Computed values

Ru2CoAl3 (space group P4/mmm) was studied in GGA-PBEsol, where its D(E) averaged from about 0.2 eV below to about 0.2 eV above EF equals 0.675 states/eV per atom, its Hill-averaged shear modulus GH equals 113.9 GPa, its aggregate Young's modulus Y (VRH) equals 289.1 GPa, its elastic stiffness c11 equals 319.0 GPa, its elastic stiffness c12 equals 148.7 GPa and its elastic stiffness c13 equals 150.8 GPa. Within GGA-PBEsol, TaCoSi (space group P4/nmm) is found to have a V/N of 15 A^3/atom. Ag5BiO5 (space group C2/m) (+1.6% (001) biaxial strain) was studied in r²SCAN, where its D(E) averaged from about 0.4 eV below to about 0.4 eV above EF equals 0.353 states/eV per atom, its elastic strain energy equals 2.545 meV/atom and its average in-plane stress (tensile positive) equals 1.835 GPa. Within rSCAN, V2Ti2O7 (space group Fd-3m) (keeping the Al2Ti2O7 lattice) is found to have a largest local magnetic moment (spin contribution) of 1.924 μB. Within DFT-LDA, ScIrPdB2 (space group I-4m2) (remark: doubtful: it includes the strain energy of another functional's geometry) is found to have a formation enthalpy of -0.6 eV/atom. Pb3Mg2S5 (space group C2/m) was studied in HSE, where its mass density equals 5.935 g/cm³, its mean NN distance equals 2.669 Å, its a-axis lattice constant equals 12.40 Å, its cell parameter along the b axis equals 5.804 Å, its unit cell dimension c equals 8.929 Å and its ∠(a, c) of the conventional cell equals 133.7 deg. Within r²SCAN, BeSe2 (space group Pnnm) (at 4 GPa) is found to have a theoretical energy gap of 0.4 eV. Within MGGAC, V3Cr3Sb2 (space group R32) (keeping the V3Mo3Sb2 lattice) (remark: doubtful) is found to have a D(E) averaged from about 0.2 eV below to about 0.2 eV above EF of 0.629 states/eV per atom, a spin polarization near the Fermi level of -7.70 % and a largest local magnetic moment (spin contribution) of 3.167 μB. Within GGA-PBEsol, IrRu7 (space group Fm-3m) (keeping the IrNi7 lattice) is found to have a theoretical energy gap of 0.0 eV. Within OFR2, Zr6C2N (space group P-31m) is found to have a D(E) averaged from about 0.2 eV below to about 0.2 eV above EF of 0.903 states/eV per atom. Ni4CuSn (space group C2/m) was studied in SevenNet-0 (machine-learned potential), where its frequency of the lowest Γ-point optical mode (negative values denote imaginary frequencies) equals 105.6 cm^-1. CaCrF6 (space group R-3m) was studied in LDA+SOC, where its D(E) averaged from about 0.2 eV below to about 0.2 eV above EF equals 0.833 states/eV per atom, its largest local magnetic moment (spin contribution) equals 1.875 μB and its magnitude of the largest atomic orbital magnetic moment equals 0.144 μB. Within CHGNet 0.3.0 (machine-learned potential), La2Zr2O7 (space group Fd-3m) (+1% (001) biaxial strain) is found to have an elastic strain energy of 1.939 meV/atom and an average in-plane stress (tensile positive) of 2.160 GPa. Within r²SCAN, MoCrIr6 (space group P4/mmm) is found to have a V/N of 14 A^3/atom. high-temperature hexagonal BaAl2O4 was studied in HSE, where its V/N equals 15 A^3/atom. In the lab, BaAl2O4 (P6322) shows a volume of 14.88 Å³/atom (diffraction). Within PET-OMat-S (machine-learned potential), Zr3Rh (space group Pm-3n) (on the lattice of Nb3Rh) is found to have a Hill-averaged shear modulus GH of 40.26 GPa, an aggregate Young's modulus Y (VRH) of 113.9 GPa, an elastic stiffness c11 of 335.0 GPa, an elastic stiffness c12 of 164.9 GPa, an elastic stiffness c44 of 23.13 GPa and a polycrystalline Poisson's ratio ν (Hill average) of 0.414.